Within HISS, Ag3 Co2 In1 Ru4 (space group Amm2, No. 38) is found to have a density of states within about 0.2 eV of the Fermi energy of 0.378 states/eV per atom, a spin polarization P close to the Fermi level of -18.47 % and a maximum local spin moment of 2.276 Bohr magnetons.

Within HSE, Mg4 Ni1 Sc5 (space group P4/mmm, No. 123) (-1% [001] uniaxial strain) is found to have a density of states within about 0.2 eV of the Fermi energy of 0.576 states/eV per atom, an E_strain of 0.236 meV per atom and a σ (uniaxial, tension positive) of -0.394 GPa.

V8 Zn1 (space group I4/mmm, No. 139) was studied in GGA-PBEsol (remark: doubtful: the average over energy may be far from the value at the Fermi level itself, and can even change the other way), where its density of states within about 0.2 eV of the Fermi energy equals 1.216 states/eV per atom.

Al2 Co1 Pt1 (space group P21, No. 4) was studied in HSE, where its density of states within about 0.2 eV of the Fermi energy equals 0.171 states/eV per atom, its spin polarization P close to the Fermi level equals -42.39 % and its maximum local spin moment equals 1.530 Bohr magnetons.

Ir2AgCu3Al2 (space group R3m) (+1% biaxial strain in the (0001) plane) was studied in mBEEF, where its density of states within about 0.2 eV of the Fermi energy equals 0.416 states/eV per atom.

Within GGA-PBEsol, NdGaO3 (space group Pm-3m) is found to have a density of states within about 0.2 eV of the Fermi energy of 1.606 states/eV per atom, a spin polarization P close to the Fermi level of 100 % and a maximum local spin moment of 2.875 Bohr magnetons. Experiment gives NdGaO3 (Pnma) an ordered moment of 1.1 μB (for Nd, roughly, below about 1 K, by neutron diffraction, on a powder).

Within TASK, Co1 Ni2 Sn1 (space group P4/mmm, No. 123) (in the unit cell of RhNi2Sn) is found to have a density of states within about 0.2 eV of the Fermi energy of 0.719 states/eV per atom, a mean Fermi velocity ⟨vF⟩ of 3.384 10⁵ m/s, a spin polarization P close to the Fermi level of -33.91 % and a maximum local spin moment of 1.972 Bohr magnetons.

Within BEEF-vdW, C2 Nb4 Sn1 Zn1 (space group P-6m2, No. 187) is found to have a density of states within about 0.2 eV of the Fermi energy of 0.519 states/eV per atom.

Nb3 Si2 (space group P4/mbm, No. 127) (+1.6% equibiaxial strain in (100), other strain components zero) was studied in r²SCAN, where its density of states within about 0.2 eV of the Fermi energy equals 0.639 states/eV per atom, its E_strain equals 10.65 meV per atom and its mean biaxial stress (tension positive) equals 6.882 GPa.

Al3 Ir2 Nb1 (space group P4/mmm, No. 123) (in the unit cell of NbNi2Al3) was studied in GGA-PBEsol, where its density of states within about 0.2 eV of the Fermi energy equals 0.218 states/eV per atom, its shear modulus (VRH average) equals 144.1 GPa, its Young's modulus (Voigt–Reuss–Hill average) equals 370.7 GPa, its elastic stiffness coefficient c11 equals 528.0 GPa, its elastic stiffness coefficient c12 equals 169.9 GPa and its elastic stiffness coefficient c13 equals 217.2 GPa.

Within r²SCAN, B20 PtAl (+1.5% [110] uniaxial strain) is found to have a density of states within about 0.2 eV of the Fermi energy of 0.194 states/eV per atom, an E_strain of 2.177 meV per atom and a σ (uniaxial, tension positive) of 3.133 GPa.

CrRu2Rh6 (space group C2/m) (+1.2% biaxial strain in the (001) plane) was studied in HSE, where its density of states within about 0.2 eV of the Fermi energy equals 0.766 states/eV per atom, its E_strain equals 7.031 meV per atom and its mean biaxial stress (tension positive) equals 6.841 GPa.